First-principles data

Crystal, Symmetry, System, Functional, Remark, Result, lab value
AgInPBr, I2_12_12_1, -, r²SCAN, -, V/N 28.7 Å3/atom, -
SiSH2, P4/mmm, -, PET-OMAD-S (machine-learned potential), without LO-TO splitting, highest Γ-point phonon frequency 1343 cm^-1, -
BiSb3Se3Te3, -, sheet, PBE+D3(BJ), doubtful, EA 4.75 eV, -
MgSn3O4, P4mm, -, rev-vdW-DF2, -, formation energy from the elements -1.69 eV atom⁻¹, -
AlGa2P2As, Imm2, -, GFN1-xTB (tight binding), -, softest optical mode frequency at q = 0 (negative if unstable) 78.95 cm^-1, -
Mg5S3Se2, Cm, -, AM05, doubtful: it includes the strain energy of another functional's geometry, formation energy from the elements -1.29 eV atom⁻¹, -
SnSi2, P3m1, -, r²SCAN, doubtful, DOS near EF (about ±0.4 eV) 0.120 states/eV per atom, -
TaCo3, Pm-3m, lattice fixed to that of TaRu3, GGA-PBE, without LO-TO splitting, highest Γ-point phonon frequency 132 cm^-1, -
Al2AsSb, P-4m2, -, PBE+D4, -, formation energy from the elements -0.24 eV atom⁻¹, -
Ba2ZrTiO6, P4/mmm, +2% biaxial strain parallel to (110), r²SCAN, -, E(ε) − E(0) 10.79 meV/atom; average in-plane stress (tensile positive) 6.364 GPa, -
tantalum phosphide, I4_1md, -, GGA-PBE, -, bulk modulus B 205 GPa, bulk modulus = 225 GPa (synchrotron XRD in a diamond anvil cell)
In5P4As, Imm2, -, HSE06@PBE, -, computed electronic band gap 0.83 eV, -
magnesium metasilicate ilmenite, -, -1.5% biaxial strain parallel to (0001), r²SCAN, -, out-of-plane strain normal to (0001) 0.671 %, -
Mg2CdSnO4, Pm, P = 2 GPa, HSE06@PBE, -, computed electronic band gap 1.23 eV, -
hcp cadmium metal, -, -, GGA-PBEsol, -, DOS near EF (about ±0.2 eV) 0.216 states/eV per atom; G_Hill 20.48 GPa; Hill-averaged Young's modulus 54.69 GPa; C11 126.1 GPa; C12 57.26 GPa; C13 38.20 GPa, "shear modulus = 25 GPa (0 K), Young's modulus = 55 GPa (298 K), C11 = 114.4 GPa (hcp, 293 K), C12 = 39.72 GPa (single crystal, 300 K), C13 = 40.6 GPa (single crystal, 298 K)"
KBiSn2O6, Pmm2, -, GGA-PBE, -, formation energy from the elements -1.50 eV atom⁻¹, -